DFT results

ZnSnAsP [P-4], 2 + 2 superlattice
functional: MACE-MPA-0 (machine-learned potential)
average volume per atom: 25 A^3/atom

magnesium cadmium scandium nitride MgCdScN [P2/m, monoclinic], (3+3) SL
functional: PET-MAD-S 1.6 (machine-learned potential)
average volume per atom: 18 A^3/atom

Ti₂Fe₂Ir₂AlGa [P4̄m2, tetragonal], (1+1) SL
functional: r²SCAN
average volume per atom: 13 A^3/atom

scandium aluminum telluride ScAlTe₃ [Pmm2, orthorhombic], (2+2) SL
functional: r²SCAN
average volume per atom: 39 A^3/atom

silver(III) oxide [Fdd2, orthorhombic]
functional: r²SCAN
average volume per atom: 12 A^3/atom
lab value: volume = 12.36 Å³/atom (diffraction)

NaLiTiCrSe4 [P2], 2 + 2 superlattice
functional: MACE-MPA-0 (machine-learned potential)
average volume per atom: 20 A^3/atom

strontium calcium fluoride SrCaF₄ [P4/nmm, tetragonal], (2+2) SL
functional: r²SCAN
average volume per atom: 15 A^3/atom

intermetallic NbMnFe [Imma, orthorhombic]
functional: PET-OMat-S (machine-learned potential)
average volume per atom: 13 A^3/atom

intermetallic Ti₃Ni [Pm3̄n, cubic]
functional: PET-OMat-S (machine-learned potential)
average volume per atom: 15 A^3/atom

Co₂Ni₂In₂BiSb [Pm, monoclinic], (2+2) SL
functional: PBEsol
average volume per atom: 17 A^3/atom

titanium vanadium boride TiVB₂ [P2₁/c, monoclinic], (2+2) SL
functional: MACE-MPA-0 (machine-learned potential)
average volume per atom: 10 A^3/atom

c-boron phosphide
functional: MACE-MPA-0 (machine-learned potential)
average volume per atom: 12 A^3/atom
lab value: volume = 11.77 Å³/atom (diffraction)

Sc₂AsS [R3̄m, rhombohedral]
functional: HSE06
average volume per atom: 19 A^3/atom

Fe3Ir4Cu [P4/mmm]
functional: PBEsol
remark: not the ground state
average volume per atom: 13 A^3/atom

tantalum molybdenum vanadium carbide TaMoV₂C₂ [Pm, monoclinic]
functional: r2SCAN+rVV10
average volume per atom: 12 A^3/atom

zircon-type titanium orthosilicate
functional: HSE06
average volume per atom: 10 A^3/atom

intermetallic NbCd₃ [Pm3̄m, cubic]
functional: PET-OMat-S (machine-learned potential)
average volume per atom: 20 A^3/atom
lab value: volume = 18.72 Å³/atom (diffraction)

BaMgBiH [P4/nmm]
functional: SOGGA
average volume per atom: 25 A^3/atom

Rb₂Al₂BiAsH₂ [Pc, monoclinic], (2+2) SL
functional: HSE06
average volume per atom: 26 A^3/atom

Ta2RhCu5 [Amm2]
functional: r²SCAN
average volume per atom: 13 A^3/atom

intermetallic Ru₂NiPt₈Au [Pmm2, orthorhombic], (2+2) SL
functional: r²SCAN
remark: doubtful
average volume per atom: 15 A^3/atom

CdCN2 [R-3m]
functional: r2SCAN+D3(BJ)
average volume per atom: 13 A^3/atom
lab value: volume = 13.10 Å³/atom (diffraction)

zirconium indium nitride Zr₂InN [R3̄m, rhombohedral]
functional: r²SCAN
remark: doubtful
average volume per atom: 17 A^3/atom

MgYCuAsP [P3m1, trigonal], (2+2) SL
functional: r²SCAN
average volume per atom: 20 A^3/atom